First-principles data

When NdS₃ in No. 63 is calculated with BEEF-vdW, the ΔE_f is -1.1 eV atom⁻¹. We ran MS1 on Ga₂CuNiPt₄ in No. 123 (remark: doubtful: it includes the strain energy of another functional's geometry) and found that its ΔE_f is -0.4 eV atom⁻¹. When dichromium phosphide in No. 62 is calculated with PBEsol, the V/N is 11 A^3/atom. In experiments on Cr2P (Imm2), the volume is 12.10 Å³/atom (diffraction). When Rb5AgO2Se in P4/mmm is calculated with MACE-MPA-0 (machine-learned potential), the VRH shear modulus G is 9.54 GPa, the E_Hill is 24.83 GPa, the elastic stiffness constant C11 is 38.71 GPa, the elastic stiffness constant C12 is 5.96 GPa, the elastic stiffness constant C13 is 12.26 GPa and the elastic stiffness constant C33 is 53.86 GPa. When silica in No. 230 ((111) plane strained biaxially by -0.75%) is calculated with HSE06, the calculated E_g (direct) is 7.430 eV. Experimentally, unstrained SiO2 (P42/mnm) has an optical gap of 8.75 eV (single crystal, 290 K, optical absorption threshold). When Ni₈Co₄Fe in No. 12 (under 4 GPa) is calculated with HSE06, the net magnetic moment μ is 1.3 μB per atom. When Cd₄SnTe₅ in No. 160 is calculated with TASK, the reciprocal of the direction-averaged inverse hole effective mass is 0.811 m_0. We ran r2SCAN on SrCaNI in R3m and found that its ΔE_f is -1.4 eV atom⁻¹. We ran HSE06 on AlCd₂LiSe₄ in No. 82 and found that its elastic stiffness constant C13 is 36.14 GPa, its elastic stiffness constant C33 is 59.24 GPa, its elastic stiffness constant C44 is 24.16 GPa, its Poisson's ratio (Hill) is 0.318, its longitudinal sound speed in the polycrystalline material is 3.869 km s⁻¹ and its polycrystalline transverse sound velocity is 1.998 km s⁻¹. When Al₃Cu₄PtRu₂ in No. 156 is calculated with MACE-MPA-0 (machine-learned potential), the elastic stiffness constant C44 is 23.32 GPa, the Poisson's ratio (Hill) is 0.392, the longitudinal sound speed in the polycrystalline material is 4.734 km s⁻¹, the polycrystalline transverse sound velocity is 1.998 km s⁻¹ and the θ_D^el is 271.9 K. When Nb₃TaAs₄ in No. 8 is calculated with r2SCAN, the ⟨d⟩ from the As site to its 6 NNs is 2.625 Å. When AgNi₃Al₄ in No. 115 is calculated with MACE-MPA-0 (machine-learned potential), the VRH shear modulus G is 48.46 GPa, the E_Hill is 129.1 GPa, the elastic stiffness constant C11 is 166.0 GPa, the elastic stiffness constant C12 is 130.0 GPa, the elastic stiffness constant C13 is 98.55 GPa and the elastic stiffness constant C33 is 170.8 GPa. When CrNaSe₂ in No. 164 (under 4.5 GPa) is calculated with WC, the V/N is 19 A^3/atom. Measurements on CrNaSe2 (R-3m) at ambient pressure find a volume of 20.34 Å³/atom (4 K, diffraction). When 1T-HfSe2 in P-3m1 (+4.5% uniaxial strain along [1-100]) is calculated with B1WC, the calculated E_g (direct) is 1.974 eV. Experimentally, unstrained HfSe2 (1T, P-3m1) has a smallest direct gap of 2.02 eV (reflectivity). We ran PBEsol on InGaPAs in Cm (+2% uniaxial strain along [001]) (remark: doubtful: the gap is so narrow that the bands may be crossed or inverted) and found that its calculated band-gap energy is 0.1 eV. When SnCuAg in No. 139 is calculated with PBEsol, the calculated band-gap energy is 0.0 eV. We ran LDA on MnBO₃ in No. 167 and found that its V/N is 8 A^3/atom. We ran vdW-DF on InLaSe₃ in No. 160 and found that its V/N is 34 A^3/atom. We ran r2SCAN on Ag₄Ni₃Sr₂ in No. 69 and found that its calculated band-gap energy is 0.0 eV. When Cd₇Se₃Te₄ in No. 160 is calculated with PBEsol (remark: doubtful: the gap is so narrow that the bands may be crossed or inverted), the calculated band-gap energy is 0.1 eV. We ran SCAN0 on FeCuBr₂I₂ in No. 1 ((010) plane strained biaxially by +1%) and found that its net magnetic moment μ is 0.0 μB per atom. We ran RPA@r²SCAN on TaCoNi in Cmcm and found that its ΔE_f is -0.2 eV atom⁻¹. When CuAuS in No. 63 is calculated with r2SCAN, the B_0 is 65 GPa. We ran MACE-MPA-0 (machine-learned potential) on SnGe₄Se₅ in No. 12 ([100] axis strained uniaxially by -1%) and found that its V/N is 24 A^3/atom. We ran r2SCAN on AgLiTl₂Br₂Cl₂ in No. 25 and found that its electron effective mass is 0.55 m_0. When Cr₅W₄Nb in No. 123 is calculated with r2SCAN, the V/N is 14 A^3/atom. We ran PBEsol on Tl₂TeCl₄I₂ in No. 87 and found that its electron effective mass is 0.69 m_0. We ran HSE06+D3 on Al₃TeSe₂ in No. 12 and found that its calculated E_g (direct) is 2.608 eV. When chromium vanadate in No. 12 is calculated with r2SCAN, the net magnetic moment μ is 0.5 μB per atom. We ran PET-MAD-S 1.6+D3(BJ) (machine-learned potential) on GaY₃O₆ in No. 36 ([100] axis strained uniaxially by +2.4%) and found that its V/N is 13 A^3/atom. When MgCd3Hf4Bi4 in Amm2 is calculated with r²SCAN-L, the calculated band-gap energy is 0.0 eV. We ran r2SCAN on Cd₄Pb₆Se₄TeS₅ in No. 6 and found that its V/N is 26 A^3/atom.